DFT results

With PBEsol+DMFT at 600 K with a fixed double counting, we obtain for HfMnSi (space group P-62m) (double counting: fixed, kelvin: 600) a minimum of the magnetic-ion character at the VBM and at the CBM (DMFT, 0 if gapless or if the gap is set by a wide band) of 0.0 %.
Calculations on SmHS (space group P-6m2) with r²SCAN yield a mass per unit volume of 6.22 g/cc and an E_hull (compound itself excluded from the hull) of -89 meV per atom.
With r²SCAN, we obtain for tungsten dinitride (WN2) (space group P-6m2) a magnetization M of 0.00 Bohr magnetons per atom.
Calculations on ZnMnF5 (space group P-1) with r²SCAN yield a formation energy per atom of -2.67 eV atom⁻¹.
With r²SCAN, we obtain for Cs2NbSBr5 (space group I4mm) a cell volume per atom of 35.2 Å³ per atom.
With r2SCAN+D3, we obtain for RbHfZr2I6 (space group P-1) (no spin) a formation energy per atom of -1.05 eV atom⁻¹.
Calculations on NaHfReH6 (space group P3m1) with r²SCAN yield a formation energy per atom of -0.24 eV atom⁻¹.
Calculations on Cs2Zn3Nb2S9 (space group P1) with r²SCAN yield a computed smallest direct gap of 2.31 eV.
With r2SCAN+rVV10, we obtain for Ni2NbTe2 (space group Pnma) a formation energy per atom of -0.40 eV atom⁻¹.
With r2SCAN+rVV10, we obtain for Zn5Te4S (space group I-4m2) (substrate: MgO(001)) a misfit strain for the best simple lattice match to MgO(001) of 0.4 %, a strain ε of the best symmetry-retaining coincidence lattice with MgO(001) of 0.4 % and a minimal coincident interface area (MCIA) with MgO(001) at 2% tolerance of 18 Å².
Calculations on Si3B4O12 (space group P1) with GGA-PBE yield a cell volume per atom of 27.6 Å³ per atom.
Calculations on Tl2TeBr6 (space group I4/m) with rev-vdW-DF2 yield a formation energy per atom of -0.62 eV atom⁻¹.
With HSE06, we obtain for Th(SO4)(TeO3) (space group P2_1/c) a computed smallest direct gap of 5.67 eV and a computed E_gap with SO coupling of 5.50 eV.
With HSE06, we obtain for lanthanum oxyiodide (LaOI) (space group P4/nmm) a computed Eg of 4.53 eV. When it is measured, the band gap is 4.82 eV (powder, diffuse reflectance).
With r2SCAN+rVV10, we obtain for ordered CsSr0.5Ca0.5Bi (space group P2_1/m) a cell volume per atom of 43.0 Å³ per atom.
With r2SCAN+rVV10, we obtain for Co2OCl2 (space group P-3m1) a cell volume per atom of 15.3 Å³ per atom.